First-principles data

formula  space group  case  method  remark  highest-frequency Γ mode without LO–TO splitting [1/cm]  experiment
tetragonal AgAl3As2Se2  P-4m2  -  DFT (PBEsol)  without LO-TO splitting  392  -
LaZn2P2  I4/mmm  -  hybrid DFT (HSE06)  without LO-TO splitting  282  -
trigonal MoTa2V3C3  P3m1  -  PET-OMat-S (machine-learned potential)  without LO-TO splitting  641  -
tetragonal IrPt4  I4/m  -  PET-OMat-S (machine-learned potential)  without LO-TO splitting  165  -
rhombohedral BiInSe2  R-3m  -  PET-OMAD-S (machine-learned potential)  without LO-TO splitting  146  -
Cs2NaWF6  Fm-3m  -  DFT (r2SCAN)  without LO-TO splitting  518  -
Cs3AuC4N4  R3c  -  hybrid DFT (HSE06)  without LO-TO splitting  2186  -
tetragonal BeZnPbSiAs4  I-4  -  MACE-MPA-0 (machine-learned potential)  without LO-TO splitting  457  -
orthorhombic BN  Fmm2  +4.5% shear strain between [100] and [010]  rVV10  without LO-TO splitting  1322  unstrained BN (hexagonal, AA' stacking, P63/mmc): highest zone-centre phonon 1366 cm⁻¹ (Raman spectroscopy)
rhombohedral Ag3NbSeTe3  R3m  -  PET-OMAD-S (machine-learned potential)  without LO-TO splitting  278  -
tetragonal MoPt2Zn  P4/mmm  -  vdW-DF-cx  without LO-TO splitting  238  -
Fe2Al  I4/mcm  -  DFT (PBEsol)  without LO-TO splitting  568  -
Mg3Hg2Te5  R3m  -  PET-MAD-S 1.6 (machine-learned potential)  without LO-TO splitting  278  -
AuBiOTe  Cmme  -  DFT (r2SCAN)  without LO-TO splitting  368  -
Ba3FeBi2O9  P-3m1  -  DFT (r2SCAN)  without LO-TO splitting  565  -
orthorhombic TiMoN  Imma  -  DFT (PBEsol)  without LO-TO splitting  638  -